DFT results

According to DFT (r2SCAN), ordered Sn0.25Si0.75 [P2/m] has a mean distance from the Sn site to its 4 nearest neighbours of 2.578 Å.
According to MACE-MPA-0 (machine-learned potential), Mo4NbTi [F-43m] has a longitudinal speed of sound in a polycrystal of 5.954 km/s, a transverse speed of sound in a polycrystal of 2.899 km/s and an elastic Debye temperature of 378.5 K.
At the GFN1-xTB (tight binding) level, Si5C [P3m1] (+1.6% biaxial strain in the (0001) plane) (remark: without LO-TO splitting) shows a highest zone-center phonon of 639 cm⁻¹.
At the PET-OMAD-S+D3(BJ) (machine-learned potential) level, YHBrI [P6_3mc] (-1% uniaxial strain along [0001]) shows a lowest optical phonon at the zone centre (negative if imaginary) of 19.76 cm⁻¹.
At the SCAN level, MgK2GeTe4 [I-42m] (on the lattice of K2MgSnTe4) shows a calculated smallest direct gap of 1.117 eV.
At the hybrid DFT (HSE06) level, V2TaSiC4 [P3m1] (+2% biaxial strain in the (10-10) plane, other dimensions held) shows a calculated band gap of 0.0 eV.
At the DD-r²SCANH level, LaFCl2 [R3m] shows a calculated band gap of 7.5 eV.
Measurements on unstrained NbC (Fm-3m) find a volume of 11.16 Å³/atom (diffraction). At the DFT (PBEsol) level, rock-salt NbC (-1% biaxial strain in the (110) plane) shows a volume of 11 Å³ per atom.
At the DFT (r2SCAN) level, TaSbAs [P1] shows a volume of 20 Å³ per atom.
At the DFT (PBEsol) level, Al3Li [Cmmm] shows a phonon-limited resistivity at 300 K of 5 μΩ cm.
In experiments on unstrained CdS (wurtzite, P63mc), the band gap is 2.5 eV (bulk). According to HISS, rock-salt CdS (+1% biaxial strain in the (110) plane) has a calculated band gap of 1.6 eV.
According to rVV10, GeAs2Te4 [R-3m] (+1.2% biaxial strain in the (0001) plane) (remark: without LO-TO splitting) has a highest zone-center phonon of 174 cm⁻¹.
According to DFT (r2SCAN), W3As4 [I4/mmm] has a bulk modulus of 142 GPa.
According to evGW@r²SCAN, NaAgF2 [P21/m] (-1% uniaxial strain along [100]) has a calculated smallest direct gap of 4.882 eV.
According to DFT (r2SCAN), LaCoAl5 [P4/mmm] has a density of states within about 0.2 eV of the Fermi level of 0.261 states/eV per atom.
At the hybrid DFT (HSE06) level, GaCdSbSe [R3m] shows a lattice constant a of 4.335 Å, a lattice constant c of 21.35 Å, a density of 5.490 g/cm³ and a mean distance to the nearest neighbour of 2.569 Å.
At the DFT (PBEsol) level, Ru3Ir [P6_3/mmc] shows a phonon-limited resistivity at 300 K of 7 μΩ cm.
At the MS0 level, Ag3Au2 [R-3m] shows a formation energy of 0.0 eV per atom.
According to DFT (PBEsol), ZrTiAg2Cu2In2 [P-4m2] (on the lattice of ZrTiPd2Cu2In2) has a calculated band gap of 0.0 eV.
According to DFT-LDA, In3Zr4Hf2Mg3 [P-1] (remark: doubtful: it includes the strain energy of another functional's geometry) has a formation energy of -0.2 eV per atom.
At the BLYP level, Ba2SeH2 [P-3m1] (at 8 GPa) shows a lowest optical phonon at the zone centre (negative if imaginary) of 80.78 cm⁻¹, a mean electronic relative permittivity of 4.615, a long-wavelength refractive index (mean over directions) of 2.148 and a birefringence (extraordinary less ordinary index) of -0.008.
At the hybrid DFT (HSE06) level, MoPt2-type Pt2W shows a volume of 15 Å³ per atom.
At the DFT (PBEsol) level, ScYSe2 [Cm] shows a density of states within about 0.4 eV of the Fermi level of 0.447 states/eV per atom.
According to DFT (PBEsol), NbHf3CN3 [P3m1] has a bulk modulus of 279 GPa.
At the AM05 level, Sr2Ca2Cd2P2BiSb [Cm] (remark: doubtful: it includes the strain energy of another functional's geometry) shows a formation energy of -0.8 eV per atom.
At the DFT (r2SCAN) level, Zr2CuAs3 [P-4m2] shows a volume of 18 Å³ per atom.
At the HSE12s level, CoPt2Cu [P4/mmm] shows a density of states within about 0.2 eV of the Fermi level of 0.279 states/eV per atom, a spin polarisation near the Fermi level of -12.79 % and a largest spin moment on one atom of 2.654 μB.
At the vdW-DF3-opt1 level, PdTa [P4/nmm] shows a calculated band gap of 0.0 eV.
At the DFT (PBEsol) level, CsYIn2I4Br2 [P1] shows an electron effective mass of 1.66 electron masses.
At the DFT (PBEsol) level, RbHS [I4/m] shows a volume of 22 Å³ per atom.
As measured, unstrained SiC (α, P63mc) has a band gap of 2.99 eV (300 K). At the hybrid DFT (HSE06) level, SiC [Imm2] (-1.5% biaxial strain in the (001) plane) shows a calculated band gap of 1.2 eV.
At the hybrid DFT (HSE06) level, ZrSc2CaO6 [R-3] shows a lowest optical phonon at the zone centre (negative if imaginary) of 142.1 cm⁻¹.